{"formula": "TiAlMo5", "sg": "Fmm2, no. 42", "xc": "r2SCAN meta-GGA", "cell length a [Å]": 3.179, "lattice parameter b [Å]": 4.467, "unit cell dimension c [Å]": 30.73, "mass density [g cm⁻³]": 8.443, "average nearest-neighbour interatomic distance [Å]": 2.698, "shortest center-to-vertex distance in the Mo coordination polyhedron [Å]": 2.666}
{"formula": "C2H6I5SeTa", "sg": "Cmc2_1, no. 36", "xc": "HSE06+D3(BJ)", "CBM effective mass [m_0]": 1.82}
{"formula": "Hf2Ru3Ni4", "sg": "C2/m, no. 12", "xc": "DFT (PBEsol)", "atomic volume [Å^3/atom]": 13.9}
{"formula": "La3NiN3", "sg": "P4/mmm, no. 123", "xc": "rSCAN", "near-Fermi-level density of states (DOS, window half-width ≈ 0.2 eV) [states/eV per atom]": 0.356}
{"formula": "MnCo2Mg3", "sg": "P4/mmm, no. 123", "case": "on the lattice of MnCo2Tl3", "xc": "DFT-LDA", "calculated bandgap energy [eV]": 0.00}
{"formula": "Hf3Pt2NiAl3", "sg": "P-62m, no. 189", "xc": "HSE06 hybrid DFT", "near-Fermi-level density of states (DOS, window half-width ≈ 0.2 eV) [states/eV per atom]": 0.189}
{"formula": "simple cubic P", "case": "at 5 GPa", "xc": "rVV10", "atomic volume [Å^3/atom]": 14.6, "measured": "P (Cmce) at ambient pressure: volume = 19.03 Å³/atom (293 K, diffraction)"}
{"formula": "CdMg3S3Se", "sg": "Amm2, no. 38", "xc": "HSE06@PBE", "calculated bandgap energy [eV]": 2.87}
{"formula": "RbNbS3", "sg": "Amm2, no. 38", "xc": "TASK", "directional harmonic mean hole mass ⟨1/mh*⟩⁻¹ [m_0]": 0.611}
{"formula": "C4H3Cl2NS", "sg": "P2_1/c, no. 14", "case": "at 6 GPa", "xc": "rVV10", "minimum optical phonon frequency ω_min at the Γ point (imaginary modes negative) [cm-1]": 29.02}
{"formula": "ScCl3", "sg": "P6_3/m, no. 176", "xc": "HSE06 hybrid DFT", "calculated smallest direct gap [eV]": 4.614}
{"formula": "Sc6BC", "sg": "P2/m, no. 10", "xc": "r2SCAN meta-GGA", "atomic volume [Å^3/atom]": 20.7}
{"formula": "La3Au3Bi2AsH3", "sg": "R3, no. 146", "xc": "HSEsol", "remark": "doubtful", "CBM effective mass [m_0]": 0.88}
{"formula": "CuCr5Se8", "sg": "F-43m, no. 216", "case": "-2.4% biaxial strain in the (001) plane", "xc": "HSE06 hybrid DFT", "max. atomic spin moment ms [μ_B]": 3.457}
{"formula": "K2TeBr4I2", "sg": "C2/m, no. 12", "case": "-1% biaxial strain in the (010) plane", "xc": "HSE06 hybrid DFT", "calculated bandgap energy [eV]": 2.52}
{"formula": "K3NbO4", "sg": "I-42m, no. 121", "xc": "HSE06 hybrid DFT", "calculated bandgap energy [eV]": 5.08}
{"formula": "Fe3CoSi4", "sg": "R3", "case": "+2.4% biaxial strain in the (0001) plane", "xc": "r2SCAN meta-GGA", "near-Fermi-level density of states (DOS, window half-width ≈ 0.2 eV) [states/eV per atom]": 0.454, "spin polarisation in the vicinity of the Fermi level [%]": -56.02, "max. atomic spin moment ms [μ_B]": 1.262}
{"formula": "RhInCu2", "sg": "Pmm2, no. 25", "case": "on the lattice of RhAgCu2", "xc": "DFT (PBEsol)", "K0 [GPa]": 210}
{"formula": "Li14Mn2O9", "sg": "P-3, no. 147", "case": "+1% biaxial strain in the (0001) plane", "xc": "PBEsol+U", "max. atomic spin moment ms [μ_B]": 4.463}
{"formula": "Li14MnCuO9", "sg": "P3", "case": "+3% biaxial strain in the (0001) plane, other dimensions held", "xc": "DFT (PBEsol)", "near-Fermi-level density of states (DOS, window half-width ≈ 0.4 eV) [states/eV per atom]": 0.402, "spin polarisation in the vicinity of the Fermi level [%]": 52.34, "max. atomic spin moment ms [μ_B]": 3.268, "strain energy [meV atom⁻¹]": 8.857, "average of the two in-plane principal stresses (tension taken as positive) [GPa]": 4.963}
{"formula": "Mg2CdZnO4", "sg": "Pm, no. 6", "case": "-0.8% uniaxial strain along [100]", "xc": "MACE-MPA-0+D3(BJ) (machine-learned potential)", "atomic volume [Å^3/atom]": 12.9}
{"formula": "ScAu6Bi", "sg": "P4/mmm, no. 123", "xc": "HSE06 hybrid DFT", "remark": "doubtful: it includes the strain energy of another functional's geometry", "formation energy per atom [eV atom⁻¹]": -0.24}
{"formula": "C6H12N2PdS4", "sg": "P-1, no. 2", "case": "at 6 GPa", "xc": "HSE06+D3", "d_max from Pd to its first coordination shell [Å]": 2.317, "relative volume change [%]": -22.05}
{"formula": "Ag2In2GaSn3", "sg": "C222, no. 21", "case": "+1% biaxial strain in the (100) plane", "xc": "HSEsol", "remark": "doubtful: it relaxed to a cell whose proportions differ from the given one's by over 8%", "calculated bandgap energy [eV]": 0.00}